Calculated properties

In experiments on MnPd3 (I4/mmm), the volume is 14.83 Å³/atom (diffraction). WC gives Cu3Au-type MnPd3 a cell volume per atom of 14.5 Å^3/atom.
PBE predicts that TiCrCN in R3m (remark: not the ground state) has a crystallographic density D_x of 5.602 g/cm³, a mean distance to the closest neighbouring atom of 2.070 angstrom, a unit cell dimension a of 3.003 angstrom, a unit-cell edge length c of 14.33 angstrom and a mean bond length between the Cr site and its 6 nearest neighbours of 2.087 angstrom.
RPBE predicts that Zr2CN in R-3m (remark: doubtful: it includes the strain energy of another functional's geometry) has an energy difference ΔE with respect to the P-3m1 ordered configuration of -30.81 meV/atom.
r2SCAN predicts that Ag2NiGeO4 in Pc has a magnetization M of 0.25 μ_B/atom.
PBEsol+D3(BJ) predicts that a sheet of Al2NCl has a directionally averaged hole effective mass (harmonic mean) of 1.312 m_0.
PBE+D3(BJ) predicts that 2H-tungsten diselenide in P6_3/mmc (biaxially strained by +3% in the (0001) plane) has a strain energy of 24.16 meV/atom and a direction-averaged in-plane stress σ_ip (positive for tension) of 6.252 GPa.
rev-vdW-DF2 gives Si7C6Ge in R3m (at 3 GPa) a theoretical bandgap energy of 0.00 eV.
As measured, unstrained LaBi (NaCl type, Fm-3m) has a band gap of 0 eV (a metal, no gap). PBEsol predicts that B1 lanthanum bismuthide (lattice parameters set to LaSb values) has a theoretical bandgap energy of 0.00 eV.